r2SCAN gives Pt2CoPdNi4Si4 [Fmm2, #42] a computed band gap Eg of 0.00 eV. SOGGA predicts that Ni2Mo3O8 [P63mc, #186] (ε_[0001] = -1%, uniaxial) (remark: doubtful: a label or description may not fit the structure that was computed) has a computed band gap Eg of 0.00 eV. Experiment gives unstrained Ni2Mo3O8 (polar hexagonal A2Mo3O8 (kamiokite type), P63mc) a band gap of 1.7 eV (single crystal, optical transmittance). GW (G0W0 from r2SCAN) gives BaSr3O8 [Fmmm] (-1% uniaxial strain along [001]) a computed band gap Eg of 5.04 eV. HSE06 predicts that hafnium nitride (HfN) [P63/mmc, #194] (-2.25% strain along [0001], no Poisson relaxation) has a computed band gap Eg of 0.00 eV. Experimentally, unstrained HfN (Fm-3m) has a band gap of 0 eV (a metal, no gap). PBEsol gives Pt3Ag2Cu2 [C2/m, #12] a computed band gap Eg of 0.00 eV. HSE06 gives SnMn2SeS2 [C2/m, #12] (remark: not the ground state) a computed band gap Eg of 0.00 eV. HSE06+D3(BJ) predicts that HfV2SnS8 [P2/m, #10] (antiferromagnetic order between adjacent (001) planes) has a computed band gap Eg of 0.00 eV. HSE06+D3(BJ) gives MgZn5O6 [C222, #21] (under biaxial strain of -1.6% in the (010) plane) a computed band gap Eg of 2.78 eV. HSE06 predicts that IrAl8 [I4/mmm, #139] (under biaxial strain of -0.75% in the (110) plane) has a computed band gap Eg of 0.00 eV. r2SCANh gives LiNbO3-type ZnPbO3 [R3c] a computed band gap Eg of 1.09 eV. MN15 gives C12H14Cl4N4O2Pt [P-1, #2] (under 1.5 GPa) a computed band gap Eg of 4.72 eV. DSH gives α-molybdenum trioxide (under biaxial strain of +1.6% in the (100) plane) a computed band gap Eg of 4.18 eV. In the lab, unstrained MoO3 (orthorhombic layered, Pnma) shows a band gap of 3.0 eV. r2SCAN predicts that Zr3Pd4Sb2As2 [I-42m, #121] (using the Zr3Ni4Sb2As2 cell parameters) has a computed band gap Eg of 0.00 eV. PBEsol predicts that cerium nitride (CeN) [Fm-3m, #225] ((111) plane strained biaxially by +1%, remaining dimensions unchanged) has a computed band gap Eg of 0.00 eV. When unstrained CeN (Fm-3m) is measured, the band gap is 0 eV (a metal, no gap). vdW-DF2 predicts that Al3S4 [C2/m, #12] has a computed band gap Eg of 0.00 eV. mBEEF gives Sr2LaFe3O9 [P-3m1, #164] (under biaxial strain of +1% in the (0001) plane) a computed band gap Eg of 0.00 eV. HSE06+D3 predicts that zirconium trisulfide (ZrS3) [Cmcm, #63] (ε_[001] = +1%, uniaxial) has a computed band gap Eg of 1.94 eV. In the lab, unstrained ZrS3 (monoclinic, P21/m) shows an optical gap of 2.17 eV (single crystal, optical transmission). HSE06 gives CoNi3Sn2 [P-3m1] (-3.6% biaxial strain in the (0001) plane) a computed band gap Eg of 0.00 eV. HISS gives yttrium phosphide (YP) [Cmcm, #63] a computed band gap Eg of 0.00 eV. Experimentally, YP (Fm-3m) has a band gap of 1.0 eV. HSE06 gives ScFeCr2O6 [R3, #146] (remark: not the ground state) a computed band gap Eg of 3.10 eV. PBEsol gives BaHfP2O8 [P-3m1] a computed band gap Eg of 4.46 eV. GW (G0W0 from PBE) predicts that silver antimony sulfide (AgSbS2) [Pnma, #62] has a computed band gap Eg of 1.90 eV. Experimentally, AgSbS2 (phase not stated) has a band gap of 1.73 eV. r2SCAN gives KAu2PSe4 [I222, #23] a computed band gap Eg of 1.26 eV. HSE06 predicts that Hf3ZrSe8 [Pmmm, #47] has a computed band gap Eg of 0.00 eV.